Computed values

HSE06@PBE run on HfSnSiO₆ (P2, no. 3), biaxially strained by -2% in the (001) plane finished: calculated E_g = 5.19 eV
DFT-PBEsol run on WMo3O8 (Cmmm) (remark: doubtful: it includes the strain energy of another functional's geometry) finished: formation energy from the elements = -2.00 eV atom⁻¹
SevenNet-l3i5+D3(BJ) (machine-learned potential) run on ZnMgO₂ (P-4m2, no. 115), biaxially strained by -3% in the (001) plane finished: E_strain = 6.824 meV atom⁻¹, average in-plane stress (σ_xx + σ_yy)/2 (tensile > 0) = -3.168 GPa
DFT (LDA) run on FeCo2Ni (Cmmm), -1.5% biaxial strain in the (001) plane finished: DOS within ~0.2 eV of E_F = 0.944 states/eV per atom, avg. Fermi velocity v_F = 2.929 10⁵ m/s, spin polarization near E_F = -69.17 %, largest atomic spin magnetic moment = 2.684 μB
CHGNet 0.3.0+D3(BJ) (machine-learned potential) run on InAlGa₆P₈ (Pm, no. 6), uniaxial strain ε = -1.6% along [010] finished: cell volume per atom = 20.6 Å^3/atom
DFT-PBE run on SnNiIn₂ (Fm-3m, no. 225) finished: formation energy from the elements = 0.30 eV atom⁻¹
DFT-PBE run on Au₅V₄ (I4/mmm, no. 139) finished: DOS within ~0.2 eV of E_F = 0.800 states/eV per atom
DFT (LDA) run on cubic HfO2 (Fm-3m) finished: electron effective mass m* = 0.77 m₀
PBE+D3(BJ) run on TaMoS2Se2 (P-6m2), +1.5% biaxial strain in the (0001) plane finished: cell volume per atom = 19.7 Å^3/atom
DFT-PBEsol run on CrB-type CaSi (Cmcm), -3% uniaxial strain along [010] finished: cell volume per atom = 22.6 Å^3/atom; vs observed: unstrained CaSi (Cmcm): volume = 24.22 Å³/atom (diffraction)
DFT (LDA) run on BiOI (Pnma, no. 62) finished: electron effective mass m* = 0.45 m₀
GFN1-xTB (tight binding) run on Al₃Ga₅P₄As₄ (Cm, no. 8) finished: cell volume per atom = 22.5 Å^3/atom
DFT-PBEsol run on SnGe₂ (P3m1, no. 156) finished: DOS within ~0.4 eV of E_F = 0.121 states/eV per atom
DFT-PBE run on InGa3AlSb5 (R3m), +1% biaxial strain in the (0001) plane finished: cell volume per atom = 31.8 Å^3/atom
DFT-PBEsol run on Mn₂STe (Pm, no. 6), uniaxial strain ε = +0.75% along [100] (remark: doubtful) finished: unit-cell parameter a = 6.486 angstrom
DFT (LDA) run on 2H-SnS2 (P-3m1), -1.6% biaxial strain in the (0001) plane finished: E_strain = 5.573 meV atom⁻¹, average in-plane stress (σ_xx + σ_yy)/2 (tensile > 0) = -2.671 GPa
DFT-r2SCAN run on Cd₂AgCCl (P4/mmm, no. 123), sheared by +2.25% between the [100] and [001] axes finished: average nearest-neighbor distance ⟨d_NN⟩ = 2.428 angstrom, d_min(Ag–first shell) = 2.218 angstrom, maximum first-shell bond length around silver = 2.218 angstrom
revPBE run on RuNb (P4/mmm, no. 123) finished: cell volume per atom = 16.2 Å^3/atom; vs observed: volume = 15.88 Å³/atom (diffraction)
LAK run on PtW₃ (Pm-3m, no. 221) finished: cell volume per atom = 15.8 Å^3/atom
PBE+D2 run on In₂PAs (P-4m2, no. 115) (remark: doubtful: it includes the strain energy of another functional's geometry) finished: formation energy from the elements = 0.02 eV atom⁻¹
MACE-MPA-0 (machine-learned potential) run on SbAlP₂ (P-4m2, no. 115) finished: cell volume per atom = 24.7 Å^3/atom
DFT-PBEsol run on MoW (Cmmm, no. 65), (100) biaxial strain, ε_∥ = +2%, ε_⊥ = 0 finished: N(E_F) = 0.527 states/eV per atom, avg. Fermi velocity v_F = 7.735 10⁵ m/s, E_strain = 25.60 meV atom⁻¹, average in-plane stress (σ_xx + σ_yy)/2 (tensile > 0) = 13.02 GPa
DFT-PBEsol run on Al₄AsP₃ (P-43m, no. 215), biaxially strained by -0.75% in the (111) plane finished: cell volume per atom = 20.9 Å^3/atom
DFT-PBE run on BiCu₂SbS₄ (P2₁/m, no. 11), uniaxial strain ε = -1.2% along [010] finished: harmonic mean of the directional hole effective masses = 1.134 m₀, E_strain = 0.788 meV atom⁻¹, stress along the uniaxial loading direction (positive for tension) = -0.874 GPa
SevenNet-0 (machine-learned potential) run on Al₂GaN₃ (P3m1, no. 156) finished: polycrystalline shear modulus in the Voigt-Reuss-Hill approximation = 96.79 GPa, VRH-averaged elastic modulus E = 249.1 GPa, C11 = 359.9 GPa, C12 = 129.8 GPa, C13 = 95.50 GPa, C33 = 390.1 GPa
PBE+D3 run on PbSi₄C₅ (R3m, no. 160), biaxially strained by +2.4% in the (0001) plane finished: cell volume per atom = 12.3 Å^3/atom
GFN1-xTB (tight binding) run on cubic diamond (C), biaxially strained by -0.5% in the (001) plane finished: harmonic mean of the directional hole effective masses = 0.422 m₀, E_strain = 1.056 meV atom⁻¹, average in-plane stress (σ_xx + σ_yy)/2 (tensile > 0) = -6.105 GPa; vs observed: C (diamond, Fd-3m): hole mass = 1.1 m_e (single crystal, effective mass from Hall data, natural p-type, Hall measurements)
DFT-PBEsol run on CuRb₂SbCl₆ (P-3m1, no. 164), at a pressure of 4.5 GPa finished: calculated E_g = 1.68 eV
DFT-PBEsol run on trigonal NaK₃Se₂O₈, uniaxial strain ε = +3% along [1-100] finished: mean high-frequency relative permittivity = 2.537, n_avg (long-wavelength limit, mean over directions) = 1.593, lowest zone-center optical phonon frequency (negative if imaginary) = -25.92 cm-1
DFT-PBE run on CsRbSnCl6 (F-43m) finished: electron effective mass m* = 0.62 m₀
LAK run on NbTaP₂ (Imm2, no. 44), sheared by +4.5% between the [010] and [001] axes finished: calculated E_g = 0.00 eV
DFT-PBEsol run on AlSc₄N₅ (I4/mmm, no. 139), at a pressure of 2.5 GPa finished: cell volume per atom = 10.6 Å^3/atom